Formula, Space group, Theory, Average volume per atom [Å3/atom], experimental value
rock-salt NaBr, Fm-3m, optB88-vdW, 26.7, volume = 26.64 Å³/atom (diffraction)